When CuHg$_{2}$GaSe$_{3}$S (space group Cm) (ordered Cm structure with 67% unlike-atom pairs) is calculated with MACE-MPA-0 (machine-learned potential), the volume is 25.7 Å^3/atom.
When PbSb2O6 (space group P-31m) (at 7.5 GPa) is calculated with MS2, the volume is 13.6 Å^3/atom. As measured, PbSb2O6 (P-31m) at ambient pressure has a volume of 14.49 Å³/atom (diffraction).
We ran HSE06+D3 on monoclinic benzene (C$_{6}$H$_{6}$) (space group P2$_{1}$/c) (external pressure of 1.5 GPa) and found that its volume is 8.5 Å^3/atom. In the lab, C6H6 (P21/c) at ambient pressure shows a volume of 8.31 Å³/atom (120 K, diffraction).
When W$_{2}$IrPtNi$_{2}$ (space group P4mm) is calculated with DFT (r2SCAN), the volume is 13.7 Å^3/atom.
We ran MACE-MPA-0 (machine-learned potential) on Ti$_{2}$Co$_{8}$NiGa (space group P3m1) and found that its volume is 12.2 Å^3/atom.
We ran hybrid DFT (HSE06) on CuAg$_{3}$Au$_{3}$In$_{5}$ (space group P3m1) and found that its volume is 22.0 Å^3/atom.
We ran hybrid DFT (HSE06) on AgInS2 (space group R-3m) (at 4 GPa) and found that its volume is 19.1 Å^3/atom. In the lab, AgInS2 (R-3m) at ambient pressure shows a volume of 19.76 Å³/atom (diffraction).
When Fe$_{3}$CoPt$_{4}$ (space group C2/m) is calculated with DFT-PBEsol, the volume is 13.3 Å^3/atom.